- beta-Ti₃Au: WC theoretical band gap 0.00 eV; vs expt.: band gap = 0 eV (A15, a metal, no gap)
- Zr₄In₂AlGa (Cmmm), 1:1 superlattice: PBEsol+SOC theoretical band gap 0.00 eV
- SnPbBi₂O₄Cl₂ (Amm2): PBE0@PBE theoretical band gap 3.04 eV
- TaTi (P6̄m2), 3:3 superlattice: HSE06 theoretical band gap 0.00 eV
- Cr₄BC (P4/nbm), 1:1 superlattice: HSE12 theoretical band gap 0.00 eV
- A15 V₃Pt (Pm3̄n): PBEsol+DMFT theoretical band gap 0.00 eV; vs expt.: band gap = 0 eV (A15, a metal, no gap)
- PtNiGe (P4/nmm): PBEsol theoretical band gap 0.00 eV
- Cr3Si-type V₃Ni: PBEsol+DMFT theoretical band gap 0.00 eV; vs expt.: band gap = 0 eV (A15, a metal, no gap)
- LaFeGe (P4/nmm): v2-sregTM theoretical band gap 0.00 eV
- Nb₂NiPt (Pmm2), 1:1 superlattice: revTPSS theoretical band gap 0.00 eV
- Zn3Ir3Co2 (Pmmm), 1 + 1 superlattice: r2SCAN theoretical band gap 0.00 eV
- ZnSiAsP (P-4), 2 + 2 superlattice: GLLB-SC theoretical band gap 2.11 eV
- CuAuS2F2 (P2/m), 1 + 1 superlattice: HISS+SOC theoretical band gap 0.00 eV
- LaScZr₂P₄ (P2/m), 1:1 superlattice: SG4 theoretical band gap 0.00 eV
- Ag₂ZnGeTe₄ (I4̄): B3LYP theoretical band gap 1.09 eV
- ScInN₂ (P4̄2₁m), 2:2 superlattice: HSE06 theoretical band gap 2.62 eV
- Ca2In2S5, sheet, two layers, turned 180°, S over S: evGW0@PBEsol theoretical band gap 2.39 eV
- OsRuN₄ (Pmn2₁), 2:2 superlattice: PBEsol theoretical band gap 0.00 eV
- wurtzite mercury telluride: HSE06 theoretical band gap 0.00 eV; vs expt.: HgTe (zincblende, F-43m): band gap = 0.0 eV (298 K, zero-gap, direct)
- AlNbO4 (Fd-3m): DD-r2SCANH theoretical band gap 7.32 eV
- LaGaTeSe (Pm), 4 + 4 superlattice: MS-PBEl theoretical band gap 1.41 eV
- alpha-cristobalite germania: DD-RSH-CAM theoretical band gap 8.27 eV; vs expt.: GeO2 (rutile, P42/mnm): band gap = 4.68 eV (10 K, optical absorption)
- InAu₃Sb (Pmmn): TM theoretical band gap 0.00 eV
- Ru₆Co₄CuNi (P3m1), 1:1 superlattice: HSE06 theoretical band gap 0.00 eV
- Pt₂AuIn (I4/mmm): TM theoretical band gap 0.00 eV
- YbNi₂As₂ (I4/mmm): HSEsol theoretical band gap 0.00 eV
- vanadium disilicide (VSi₂) (I4/mmm): BLYP theoretical band gap 0.00 eV; vs expt.: VSi2 (P6222): band gap = 0 eV (a metal, no gap)
- BaAuP (I-4m2): HSE06 theoretical band gap 0.00 eV
- CaScCuSe₃ (P2₁/m): r2SCANh theoretical band gap 1.27 eV
- Cu2InGaO4 (R-3m), 2 + 2 superlattice: r2SCAN theoretical band gap 0.78 eV
- NbVC₂ (P4/mmm), 1:1 superlattice: LDA theoretical band gap 0.00 eV
- WSiO4 (I41md): HSE06 theoretical band gap 1.83 eV